Compound	Space group	Case	Theory	Remark	Result	experiment
B11 TiAg	P4/nmm	-	r²SCAN	-	density ρ 7.55 g/cm³; formation energy ΔEcp relative to the most competing phases -11 meV per atom; cohesive energy per atom 3.83 eV/atom; density of states at the Fermi energy 0.33 per eV per atom	-
RbPrTe4	P4/nbm, no. 125	(001) surface plane	r2SCAN+rVV10	-	γ_surf 0.35 J/m2	-
Mg2CdZnSe4	I-42m, no. 121	-	HSE	-	calculated minimum vertical gap between the valence and conduction bands 2.72 eV	-
MgCd2O3	Cmcm	(001) surface	r²SCAN	-	γ_surf 0.63 J/m2	-
rock-salt ScBi	-	-	Eliashberg theory (on r2SCAN's linear response, with PBEsol's spin-orbit correction)	-	electronic heat capacity coefficient calculated with r2SCAN, after any correction for spin-orbit interaction 0.92 mJ/(mol K²); Tc (anisotropic Eliashberg, r2SCAN, any SOC correction included) 0.0 K; electron-phonon coupling constant 0.11; superconducting critical temperature Tc (isotropic Migdal–Eliashberg, r2SCAN, with any spin–orbit coupling correction) 0.0 K; λep⟨(ħω)²⟩ in r²SCAN, including any correction for spin–orbit coupling 38 meV²; logarithmic average phonon frequency ω_log 14.6 meV	-
ZrTi2O	Cmmm, no. 65	-	r²SCAN	-	formation energy -1.56 eV/atom	-
Cs6GaSb3	P2_1/m, no. 11	-	r²SCAN	-	calculated energy band gap 0.90 eV	-
Sc5Ga2Bi	I4/mcm, no. 140	-	r²SCAN	-	formation energy -0.65 eV/atom	-
LaNb7O12	P2_1/c, no. 14	-	r²SCAN	-	atomic volume 12.5 Å³ per atom	-
RaV13O18	P1, no. 1	gap: own, wavelength: 227, thickness: 500	r2SCAN+U with independent particles and r2SCAN+U's gap, where absorption reaches 1 per μm	-	photon energy at α = 1 × 10⁴ cm⁻¹ 0.79 eV	-
Si2BP	I-42d, no. 122	-	phonons at Γ and the response to a field (r2SCAN+rVV10)	-	εs (AMSET input) 11.8; effective POP energy 81 meV	-
monoclinic Sr2CaWO6	-	-	r2SCAN+rVV10	-	shear modulus G 66 GPa; tensile modulus 170 GPa	-
ZrTaSi	I4/mmm	-	r²SCAN	-	K0 162 GPa	-
ScCu6Si2	P4/mmm, no. 123	(102) surface plane	r²SCAN	-	workfunction 4.34 eV	-
orthorhombic CaZrO3	Pnma	-	phonons at Γ and the response to a field (r2SCAN)	-	εs (AMSET input) 37.6; effective POP energy 73 meV	-
Ba2Ta2O7	Cmcm, no. 63	-	r2SCAN+rVV10	-	formation energy -3.35 eV/atom	-
MgHgSe2	I-42d, no. 122	-	r2SCAN+rVV10	-	atomic volume 27.4 Å³ per atom	-
YInSe3	Pnma, no. 62	wavelength: 980, thickness: 1500, diameter: 20, bias: 2, gap: HSE06, bands: hse06	a photodiode's simulation (drift-diffusion, with HSE06's gap and carriers and r2SCAN+rVV10's spectrum)	for evenly absorbed light, since the calculation absorbs none	bandwidth (BW) as a photodiode 0.69 GHz; photocurrent density at saturation 191.9 A/cm²	-
NaRhTe2	P-3m1, no. 164	-	r2SCAN+rVV10	-	K0 51 GPa	-
Sc3SnB	Pm-3m, no. 221	-	the RPA on the volume (on r2SCAN's orbitals)	-	RPA equilibrium volume 19.84 Å³ per atom	volume 19.10 Å³/atom (diffraction)
Hf6C5	C2/m, no. 12	-	r2SCAN+rVV10	-	shear modulus G 169 GPa; tensile modulus 401 GPa	-
ZrSnTe4	Cmc21	-	AMSET without the carriers' screening of phonons (r2SCAN's bands fitted to HSE06's, with spin-orbit coupling)	-	Fröhlich scattering fraction for holes in the impurity-free crystal at 600 K 94 %; ratio of the maximum p-type power factor along the best axis to the worst-axis power factor at the same carrier concentration (AMSET, 600 K) 2.2; (S²σ)_max for hole doping along the highest-PF axis (AMSET, T = 600 K) 13.8 μW/(cm K²); AMSET electrical conductivity at 600 K for a hole concentration of 10¹⁹ cm⁻³ 91 S/cm; AMSET-calculated mobility at 600 K for a hole concentration of 10¹⁹ cm⁻³ 55 cm²/Vs	-
Fe3Co4Ga	R-3m	-	phonons alone in PBEsol, with the spins held in order, at 300 K	-	ρph(300 K) 3.97 μΩ cm; electron MFP for e-ph scattering ℓe-ph(300 K) 35.2 nm	-
Sc2InS	P63/mmc	spin-orbit: if heavy	isotropic Eliashberg theory in r2SCAN	-	superconducting transition temperature from isotropic Eliashberg theory 0.0 K	-